Computed values

Q: What does HSE06 hybrid DFT give for intermetallic MoPt3 (#123)?
A: The volume is 15.0 A^3/atom.

Task: estimate the HSE06+D3(BJ) result for Ti2IClBr4 (#6).
Answer: volume 27.6 A^3/atom

Task: estimate the SevenNet-0 (machine-learned potential) result for Mg2CaBN3 (#194).
Answer: volume 14.4 A^3/atom

Q: What does MACE-MPA-0 (machine-learned potential) give for BaZnTe2O7 (#40) (-2% biaxial strain in the (001) plane)?
A: The volume is 14.5 A^3/atom.
In experiments on unstrained BaZnTe2O7 (Ama2), the volume is 14.12 Å³/atom (296 K, diffraction).

Q: What does DFT (PBEsol) give for Fr5CuO2S (P4/mmm)?
A: The volume is 36.3 A^3/atom.

Task: estimate the rev-vdW-DF2 result for AlB2-type NbB2 (+1.6% biaxial strain in the (10-10) plane).
Answer: volume 9.5 A^3/atom

Q: What does PET-OMat-S (machine-learned potential) give for intermetallic Ti3MnFe2 (#123) (at 8 GPa)?
A: The volume is 12.5 A^3/atom.

Task: estimate the MACE-MPA-0 (machine-learned potential) result for CuInNO (#26).
Answer: volume 13.9 A^3/atom

Q: What does DFT-LDA give for Li2PbGeS3Se (#8) (-1% biaxial strain in the (010) plane)?
A: The volume is 20.3 A^3/atom.

Task: estimate the r2SCAN meta-GGA result for the potassium gallium germanide KGaGe (#194).
Answer: volume 27.9 A^3/atom

Q: What does r2SCAN meta-GGA give for intermetallic NbPtAg4 (#216)?
A: The volume is 17.1 A^3/atom.

Q: What does HSE06 hybrid DFT give for K4Pb2Bi3Sb (Cm)?
A: The volume is 43.9 A^3/atom.